DFT results

Formula & Symmetry & Case & Theory & Remark & Result & expt. \\
\hline
CsRbSi$_{2}$H$_{4}$ & P1 & - & r2SCAN & - & static ε$_{r}$ 5.7 & - \\
In2Ga2P2SbAs & P2 & - & sX-LDA & - & calculated direct band gap 0.230 eV & - \\
ZrV$_{2}$CN$_{2}$ & Imm2 & - & PBEsol & - & lowest optical phonon frequency at Γ (imaginary shown as negative) 144.5 cm⁻¹ & - \\
B5Bi2As2Sb & R3m & -1% biaxial strain in the (0001) plane & B1WC & - & calculated direct band gap 1.417 eV & - \\
PtAu & P4/mmm & 1 + 1 superlattice & PBEsol & - & resistivity ρ at 300 K 5.4 μΩ-cm & Au0.5Pt0.5 (alloy): resistivity = 43.5 μΩ cm (quenched single-phase solid solution, approximate maximum near 50% Au) \\
Ba$_{3}$Sr$_{2}$CaF$_{6}$ & C2/m & - & PBEsol & - & G$_{H}$ 16.62 GPa; Young's modulus (Voigt–Reuss–Hill average) 43.58 GPa; Γ-point frequency of the computational cell's topmost phonon branch 290.2 cm⁻¹; mixing enthalpy with respect to R$\bar{3}$m BaCaF$_{2}$ and R$\bar{3}$m BaSrF$_{2}$ 2.112 meV/atom; ν$_{H}$ 0.311; longitudinal wave velocity of the polycrystalline aggregate 3.980 km/s & - \\
LaTi$_{2}$TaO$_{8}$ & I$\bar{4}$m2 & - & PET-OMat-S+D3(BJ) (machine-learned potential) & - & lowest optical phonon frequency at Γ (imaginary shown as negative) 98.02 cm⁻¹; κ$_{l}$,avg (300 K) 2.877 W/(m K); κ$_{lat}$ ⊥ c at room temperature 2.620 W/(m K); c-axis κ$_{lat}$ at room temperature 3.389 W/(m K); average lattice thermal conductivity of the isotopically pure crystal at room temperature 2.877 W/(m K) & - \\
LaInTe$_{2}$ & Amm2 & - & PBEsol & - & average volume per atom 30.0 Å3/atom & - \\
Ni$_{2}$CuGa & P4/mmm & +2.25% shear strain between [110] and [001] & r2SCAN+SOC & - & near-Fermi-level density of states (DOS, window half-width ≈ 0.2 eV) 0.315 states/eV per atom; E$_{strain}$ 2.297 meV/atom; shearing stress 2.875 GPa & - \\
Au$_{3}$InSb & P$\bar{6}$m2 & - & r2SCAN+rVV10 & - & near-Fermi-level density of states (DOS, window half-width ≈ 0.2 eV) 0.485 states/eV per atom & - \\
ScGaWO$_{6}$ & P$\bar{3}$1c & on the lattice of ScInWO6 & DD-RSH-CAM & - & calculated direct band gap 4.774 eV & - \\
Y$_{2}$ScGaN$_{4}$ & R3m & - & PBEsol on HSE06 bands + spin-orbit coupling & - & μ$_{n}$ (directional avg., T = 300 K) 300.1 cm² V⁻¹ s⁻¹; electron mobility perpendicular to the c axis at room temperature 305.6 cm² V⁻¹ s⁻¹; μ$_{e}$ along c at room temperature 289.0 cm² V⁻¹ s⁻¹; μ$_{h}$ (300 K, directional average) 139.5 cm² V⁻¹ s⁻¹; basal-plane hole mobility at room temperature 71.58 cm² V⁻¹ s⁻¹; c-axis hole mobility at room temperature 275.3 cm² V⁻¹ s⁻¹ & - \\
Cd$_{2}$ScIn$_{3}$O$_{8}$ & R$\bar{3}$m & - & MACE-MPA-0+D3(BJ) (machine-learned potential) & - & G$_{H}$ 44.50 GPa; Young's modulus (Voigt–Reuss–Hill average) 120.3 GPa; Γ-point frequency of the computational cell's topmost phonon branch 589.9 cm⁻¹; mixing enthalpy with respect to Fd$\bar{3}$m CdIn$_{2}$O$_{4}$ and Fd$\bar{3}$m CdSc$_{2}$O$_{4}$ 16.72 meV/atom; ν$_{H}$ 0.351; longitudinal wave velocity of the polycrystalline aggregate 5.546 km/s & - \\
SiN & Pnnm & - & AM05 & - & mean electronic dielectric constant ε$_{∞}$ 5.272; direction-averaged n(0) 2.296 & SiN (phase not stated): refractive index = 2.2 (at 1550 nm, LPCVD film, nominal composition) \\
NbIrPb & F$\bar{4}$3m & - & PBEsol & - & lowest optical phonon frequency at Γ (imaginary shown as negative) 157.8 cm⁻¹; κ$_{l}$,avg (300 K) 12.05 W/(m K); average lattice thermal conductivity of the isotopically pure crystal at room temperature 12.09 W/(m K); extraordinary minus ordinary refractive index 0.000 & - \\
WMoIrCo & Pmmm & +2.4% biaxial strain in the (001) plane, other dimensions held & PBEsol & - & near-Fermi-level density of states (DOS, window half-width ≈ 0.2 eV) 0.572 states/eV per atom; mean carrier speed at the Fermi energy 5.589 10⁵ m/s; E$_{strain}$ 33.94 meV/atom; mean in-plane stress (negative in compression) 15.64 GPa & - \\
ZrNbAl$_{4}$ & F$\bar{4}$3m & - & r2SCAN & - & a-axis length 7.363 angstrom; density 4.859 g/cm3; average nearest-neighbour interatomic distance 2.751 angstrom; shortest center-to-vertex distance in the Nb coordination polyhedron 3.053 angstrom; maximum first-shell bond length around niobium 3.188 angstrom & - \\
Ga$_{2}$BAlN$_{3}$P & Pm & - & SevenNet-l3i5 (machine-learned potential) & - & G$_{H}$ 70.79 GPa; Young's modulus (Voigt–Reuss–Hill average) 182.2 GPa; ν$_{H}$ 0.287; longitudinal wave velocity of the polycrystalline aggregate 7.266 km/s; polycrystalline transverse sound velocity 3.972 km/s; elastic-constant Debye temperature T$_{D}$ 583.0 K & - \\
ScMn$_{5}$ & F$\bar{4}$3m & - & LDA & not the ground state & near-Fermi-level density of states (DOS, window half-width ≈ 0.2 eV) 1.556 states/eV per atom; maximum atom-resolved spin moment 0.001 Bohr magnetons & - \\
ZnSnCl$_{6}$ & R$\bar{3}$ & - & r2SCAN & - & electron effective mass 0.55 m_0 & - \\
LuSbI6 & C2 & +2% biaxial strain in the (001) plane & SevenNet-0+D3(BJ) (machine-learned potential) & - & average volume per atom 41.5 Å3/atom & - \\
Mg$_{2}$SnGeSe$_{6}$ & R3 & - & LDA & doubtful: it includes the strain energy of another functional's geometry & enthalpy of formation -0.58 eV atom⁻¹ & - \\
FeNbF$_{6}$ & Fm$\bar{3}$m & - & PET-OMat-S (machine-learned potential) & - & average volume per atom 17.1 Å3/atom & FeNbF6 (R-3): volume = 14.92 Å³/atom (diffraction) \\
HfNH & F$\bar{4}$3m & - & rev-vdW-DF2 & - & lowest optical phonon frequency at Γ (imaginary shown as negative) 341.9 cm⁻¹ & - \\
RbHS & I4mm & - & PBEsol & - & average volume per atom 28.0 Å3/atom & - \\
InCuSe$_{2}$ & R$\bar{3}$m & - & r2SCAN & - & lowest optical phonon frequency at Γ (imaginary shown as negative) 63.33 cm⁻¹ & - \\
CaNiRuSi$_{2}$ & I$\bar{4}$m2 & on the lattice of CaPdRuSi2 & MACE-MPA-0 (machine-learned potential) & - & lowest optical phonon frequency at Γ (imaginary shown as negative) 135.8 cm⁻¹ & - \\
Ba2FeH6 & Fm-3m & - & HSE06 & - & density 4.670 g/cm3; average nearest-neighbour interatomic distance 1.899 angstrom; a-axis length 7.823 angstrom; average of the 6 shortest interatomic distances from the Fe site 1.646 angstrom & - \\
SiGe4C & P3m1 & - & LDA & - & average volume per atom 18.5 Å3/atom & - \\
LaAuPd2 & R3m & - & PBEsol & without LO-TO splitting & highest Γ-point phonon frequency 198 cm⁻¹ & - \\
FeMoAl & P-3m1 & - & MACE-MPA-0 (machine-learned potential) & not the ground state & average volume per atom 13.3 Å3/atom & - \\
KHI$_{2}$ & I4/mcm & - & r2SCAN+D3(BJ) & - & lowest optical phonon frequency at Γ (imaginary shown as negative) 30.47 cm⁻¹; mean electronic dielectric constant ε$_{∞}$ 3.430; direction-averaged n(0) 1.852; extraordinary minus ordinary refractive index -0.272 & - \\